Calculated properties

rhombohedral Zn2PI (R-3m) | MACE-MPA-0 (machine-learned potential) | formation energy: -0.17 eV atom⁻¹
tetragonal ordered PbZr0.5Ti0.5O3 (I4mm) | DFT-HSE06 | calculated minimum direct band gap: 3.788 eV
tetragonal NiZr2 (I4/mcm) | EAM (force field) (remark: without LO-TO splitting) | highest Γ-point phonon frequency: 263 1/cm
CaAg2GeO4 (I-42m), +2.4% uniaxial strain along [100], other dimensions held | MACE-MPA-0 (machine-learned potential) | strain energy Es: 2.616 meV/atom | longitudinal stress in uniaxial tension (+) or compression (−): 2.164 GPa
trigonal ordered HgHf0.5Zr0.5Si (P-3m1) | DFT-PBEsol | formation energy: -0.37 eV atom⁻¹
rhombohedral AgNO3 (R-3c) | DFT-PBEsol | atomic volume: 9.1 A^3/atom [experiment: AgNO3 (Pbca): volume 12.97 Å³/atom (diffraction)]
tetragonal GeBiSbSe4 (I-4m2) | PET-OMat-S (machine-learned potential) | lowest zone-center optical phonon frequency (negative if imaginary): -140.3 1/cm
hexagonal VInP2Br2 (P-6m2), +0.5% (0001) biaxial strain | DFT (LDA) | atomic volume: 22.0 A^3/atom
Ca2TiReO6 (Fm-3m) | revTPSS | calculated energy gap: 0.00 eV
hexagonal Pd6GeSi2 (P-6) | DFT-r2SCAN (remark: doubtful: it includes the strain energy of another functional's geometry) | formation energy: -0.65 eV atom⁻¹
hexagonal ordered W0.5Mo0.5N (P-6m2), biaxially strained by +2% in the (0001) plane, cell otherwise fixed | rSCAN | DOS within ~0.2 eV of EF: 0.571 states/eV per atom | mean carrier speed at the Fermi energy: 5.919 10⁵ m/s
tetragonal PbPtSeTe (P4/mmm) | optB88-vdW | calculated energy gap: 0.00 eV